Within CAM-B3LYP, GaBiAg2S4 [No. 121] is found to have a calculated lowest direct band-gap energy E_dir of 4.394 eV. SrB2S4 [R-3] (+3% biaxial strain in the (0001) plane, other dimensions held) was studied in hybrid DFT (HSE06), where its calculated lowest direct band-gap energy E_dir equals 4.089 eV, its reciprocal of the direction-averaged inverse hole effective mass equals 1.938 mₑ, its E_strain equals 11.86 meV per atom and its mean in-plane stress σ_∥ (positive = tensile) equals 2.581 GPa. Within mTASK, Rh3Li2NaS6 [No. 148] (-0.8% [0001] uniaxial strain) is found to have a calculated lowest direct band-gap energy E_dir of 1.686 eV. Within QSGW, SnO2 [No. 227] is found to have a calculated lowest direct band-gap energy E_dir of 5.127 eV. Measurements on SnO2 (rutile, P42/mnm) find a band gap of 3.8 eV (powder, UV-vis-NIR diffuse reflectance).